LDA predicts that ReW2O9 (P-3m1) (-3% uniaxial strain along [11-20], other dimensions held) has a N(E) within ~0.4 eV of EF of 0.133 states/eV per atom, an E_strain of 17.80 meV/atom and a σ (uniaxial, tension positive) of -13.91 GPa.
rVV10 predicts that orthorhombic MnPtO4 (#65) has a N(E) within ~0.2 eV of EF of 0.332 states/eV per atom, a near-EF spin polarization of 17.96 % and a maximum site-projected spin moment of 2.625 μB.
PBE0@PBE predicts that a sheet of CdCl2 has a CBM depth below vacuum of 3.1 eV.
GGA-PBEsol predicts that Mg3Ti2O7 (Cmc21) (-1.2% biaxial strain in the (001) plane) has a length of lattice vector a of 17.51 angstrom, a b-axis length of 5.063 angstrom, a c-axis lattice parameter of 5.354 angstrom, a crystallographic density Dx of 3.928 g/cm³, an average nearest-neighbor distance of 1.927 angstrom and a d_min(Ti–first shell) of 1.894 angstrom.
GGA-PBE predicts that orthorhombic Ti2PbSrO6 (#25) has a crystallographic density Dx of 5.832 g/cm³, an average nearest-neighbor distance of 1.997 angstrom, a length of lattice vector a of 3.821 angstrom, a b-axis length of 7.679 angstrom, a c-axis lattice parameter of 4.721 angstrom and a ⟨dNN⟩ (Ti site, 6-fold coordination) of 2.108 angstrom.
GGA-PBE predicts that orthorhombic TaPb2ScO6 (#38) (-1% biaxial strain in the (001) plane) has a V/N of 14 Å3/atom.
r²SCAN gives hexagonal Al3Ta2C4 (#194) (on the lattice of Zr2Al3C4) a N(E) within ~0.4 eV of EF of 0.137 states/eV per atom.
GFN1-xTB (tight binding) predicts that tetragonal ordered Sn0.5Ge0.25Si0.25 (#115) (-0.5% uniaxial strain along [110]) has a V/N of 28 Å3/atom.
SevenNet-l3i5 (machine-learned potential) predicts that tetragonal NbTaK2Se6 (#123) has an E_f of -0.8 eV/atom.
GGA-PBE gives trigonal NbTaC (#156) (P3m1 order with 30% unlike pairs) a N(E) within ~0.4 eV of EF of 0.382 states/eV per atom and a total energy with respect to the P3m1 configuration with 40% unlike-atom pairs of 0.796 meV/atom.
PBE+U predicts that hexagonal ZnCd4Eu (#189) has a V/N of 24 Å3/atom.
HSEsol predicts that tetragonal Ti2SrBaO6 (#123) has a calculated direct band gap of 3.439 eV. Experimentally, Ti2SrBaO6 (alloy, Pm-3m) has a smallest direct gap of 3.96 eV (film, optical transmittance).
GGA-PBEsol predicts that rutile-type CuF2 (#136) (+2.4% biaxial strain in the (001) plane, other dimensions held) has an average nearest-neighbor distance of 2.009 angstrom, a d_min(F–first shell) of 2.009 angstrom and a longest F–neighbour distance in the first coordination sphere of 2.091 angstrom.
PBE+D3(BJ) gives wurtzite CdS (P63mc) (+1% uniaxial strain along [11-20]) a calculated E_gap of 1.1 eV. When unstrained CdS (P63mc) is measured, the band gap is 2.4 eV (295 K).
SCAN gives tetragonal CuAgY2Cl8 (#81) a calculated E_gap of 3.3 eV.
GGA-PBE predicts that orthorhombic MoHfP2 (#44) has a V/N of 16 Å3/atom.